Computed values

- AgLi2AsS4 (space group I-42m): DFT-r2SCAN cell volume per atom 20.8 Å3/atom
- Zr4NiGe (space group I422): MACE-MPA-0 (machine-learned potential) cell volume per atom 19.5 Å3/atom
- Rb2CdF6 (space group Fm-3m): DFT-r2SCAN cell volume per atom 17.6 Å3/atom
- ordered Si0.5Ge0.5 (space group P4_322), under uniaxial strain of +2.4% in the [001] direction: Tersoff (force field) cell volume per atom 21.5 Å3/atom
- K2SnSeTe (space group P2_1/m): HISS cell volume per atom 39.5 Å3/atom
- dhcp Cu: TM cell volume per atom 11.3 Å3/atom; vs observed: Cu (Fm-3m): volume = 11.83 Å³/atom (diffraction)
- B3N2P (space group I-4m2): DFT (LDA) cell volume per atom 7.4 Å3/atom
- BiTeBr (space group P2_1/m): r2SCAN+D3(BJ) cell volume per atom 36.1 Å3/atom